HISS gives MgLaNi2As2 (#164) a calculated energy gap of 0.00 eV.
LDA predicts that Ta2CO (#164) has a cell volume per atom of 10.9 Å³/atom.
HSE06 predicts that scheelite-type sodium bismuth tungstate (#82) has a calculated energy gap of 4.31 eV. Experiment gives NaBiW2O8 (alloy, I41/a) a band gap of 3.5 eV (300 K, optical transmission).
HSE06 gives W2Ru3Ir3 (#187) a heat of formation of -0.36 eV/atom.
GGA-PBEsol predicts that HfTa2W3 (#35) has a heat of formation of 0.05 eV/atom.
LDA predicts that GaAl2InAs2PSb (#6) has a mixing energy relative to GaAl3As2PSb and GaIn3As2PSb in the Pm structure of -0.096 meV/atom.
WC predicts that MgCd2SeSTe (#8) has a m_h* (harmonic average over directions) of 0.267 mₑ.
GGA-PBEsol predicts that LaIrGe (#187) (remark: without LO-TO splitting) has a highest Γ-point phonon frequency of 222 cm⁻¹.
GGA-PBEsol gives MgYAu2 (#123) a cell volume per atom of 19.9 Å³/atom.
optB88-vdW predicts that Ba4P2O (#64) ((001) plane strained biaxially by -0.5%) has a cell volume per atom of 31.9 Å³/atom.
GGA-PBEsol gives SrCaPt2Zn (Imm2) a Debye temperature Θ_D from the average sound velocity of 236.7 K.
AM05 predicts that YCu4Zn2 (#139) has an electronic density of states near the Fermi level (within about 0.4 eV) of 0.422 states/eV per atom.
MACE-MPA-0 (machine-learned potential) predicts that BeZnS2 (P3m1) (-1% uniaxial strain along [1-100]) has an elastic strain energy of 0.555 meV/atom and a uniaxial stress σ (positive in tension) of -1.023 GPa.
HSEsol+SOC gives MgZrPdGa (#216) an electronic density of states near the Fermi level (within about 0.2 eV) of 0.342 states/eV per atom and an average Fermi velocity of 6.780 10⁵ m/s.
r²SCAN gives Pb2ZnSnTe4 (#166) a heat of formation of -0.35 eV/atom.
r²SCAN gives MgZn2Ga2O6 (#160) a m_h* (harmonic average over directions) of 1.417 mₑ.
HSE06 predicts that Li2AlGaI8 (#5) (+0.75% uniaxial deformation along [001]) has a calculated energy gap of 3.81 eV.
r2SCAN+SOC predicts that molybdenum diarsenide (MoAs2) (#12) has an electronic density of states near the Fermi level (within about 0.2 eV) of 0.326 states/eV per atom.
GGA-PBEsol gives SrCaPd2Au8 (Imm2) a heat of formation of -0.46 eV/atom.
GGA-PBEsol predicts that MgAlIn2 (I-4m2) (remark: without LO-TO splitting) has a highest Γ-point phonon frequency of 196 cm⁻¹.
MVS predicts that CuAu-I-type PtMn (remark: doubtful: the run may have ended in a false, metastable or unconverged electronic or spin state) has an electronic density of states near the Fermi level (within about 0.4 eV) of 0.331 states/eV per atom and a maximum site-projected spin moment of 4.114 μB. In experiments on it, the ordered moment is 4.3 μB (powder, for Mn, 295 K, neutron diffraction).
r²SCAN gives Ti4CN3 (#38) a heat of formation of -1.27 eV/atom.
GGA-PBEsol predicts that Ga2BP3 (#156) ((0001) plane strained biaxially by -1.5%) has an elastic strain energy of 5.480 meV/atom and a mean biaxial stress (tension positive) of -3.446 GPa.
GGA-PBEsol predicts that Mo3Ni (#223) has a lowest ω_opt(Γ) (< 0 if imaginary) of 114.1 cm⁻¹, a λ_ep of 1.127 and an electronic mean free path at T = 300 K of 1.984 nm.